{"formula": "Be₄CN₂O₂Sc₂", "sg": "I4/mmm", "xc": "r2SCAN", "volume [Å³ per atom]": 9}
{"formula": "Bi2Sb", "sg": "Imma", "xc": "r²SCAN+rVV10", "volume [Å³ per atom]": 34}
{"formula": "NaCuO2", "sg": "Amm2", "lab value": "NaCuO2 (C2/m): volume 11.44 Å³/atom (diffraction)", "xc": "r²SCAN+U", "volume [Å³ per atom]": 12}
{"formula": "C₅Mo₃SiZr₃", "sg": "P6₃mc", "xc": "r2SCAN", "volume [Å³ per atom]": 12}